- Ba3Fe2O7 (P21/m): r2SCAN+U maximum on-site magnetic moment 3.40 μ_B, μ0M 0.00 T, energy of the lowest non-ferromagnetic order relative to the ferromagnetic state -9 meV per magnetic atom
- BKNa2P2 (I4/mmm): r2SCAN+rVV10 total magnetic moment per atom 0.00 Bohr magnetons per atom
- CsMg4P3 (R-3m): HSEsol volume 24.4 Å3/atom
- cubic perovskite caesium calcium fluoride: r2SCAN+rVV10 calculated band gap 8.08 eV
- Fe2VO4 (Cm): r2SCAN+U (remark: the magnetic order is undecided) total magnetic moment per atom 0.29 Bohr magnetons per atom; vs experiment: Fe2VO4 (spinel, Fd-3m): saturation moment per atom = 0.103 μB (4.2 K, at 11 kG, vibrating coil magnetometer)
- CuMn(CO3)2 (P-1): r2SCAN+U ρ 4.02 g/cm³, energy relative to competing phases 2 meV atom⁻¹
- TaNbNi2Si2 (Pmn21): DFT-PBE volume 13.6 Å3/atom
- brannerite-type O6Ti2U: DFT-r2SCAN V_avg (vs. Li, lower cutoff 0.05 V) 0.44 V, Li storage capacity down to 0.05 V 686 mAh/g, volumetric change when discharged against lithium to a 0.05 V cut-off 65 %
- MnCuP (P4/nmm): r2SCAN linear response, Monte Carlo T_N (linear response) 936 K
- Cu2NdO4 (C2/c): DFT-PBE volume 12.0 Å3/atom
- BeOs3Si2Zr3 (P-62m): DFT-r2SCAN volume 15.2 Å3/atom
- SmHS (P63/mmc): DFT-r2SCAN ρ 6.25 g/cm³, energy relative to competing phases -92 meV atom⁻¹
- Bi2Hf5S13 (R-3m): mBJ calculated TB-mBJ direct–fundamental bandgap difference ΔEg 0.68 eV
- B2NbO6Tl (Pmn21): r2SCAN+rVV10 volume 13.6 Å3/atom; vs experiment: B2NbO6Tl (Pna21): volume = 13.69 Å³/atom (diffraction)
- Cl3Cr7Se9 (P1): DFT-r2SCAN volume 21.6 Å3/atom
- As3Be2CsMn2 (P4mm): DFT-r2SCAN volume 21.2 Å3/atom
- CdSnSr (P63mc): DFT-r2SCAN E_form -0.63 eV per atom
- NaP2PbSe6 (Pc): DFT-r2SCAN ρ 4.91 g/cm³, energy relative to competing phases 54 meV atom⁻¹, E_coh 3.01 eV per atom, D(EF) 0.71 per eV per atom
- F7La2Rb (P-3m1): r2SCAN+rVV10 ρ 5.22 g/cm³, E_coh 5.72 eV per atom
- CuF4Li2 (C2/m): DFT-r2SCAN E_form -2.54 eV per atom
- As7Rb3 (P-1): r2SCAN+rVV10 total magnetic moment per atom 0.00 Bohr magnetons per atom
- HfTaN3 (Cmcm): DFT-r2SCAN calculated band gap 0.00 eV
- F6NaPd (R-3): r2SCAN+rVV10 E_form -1.74 eV per atom
- As2BaCuZn (Cccm): DFT-r2SCAN compression modulus 59 GPa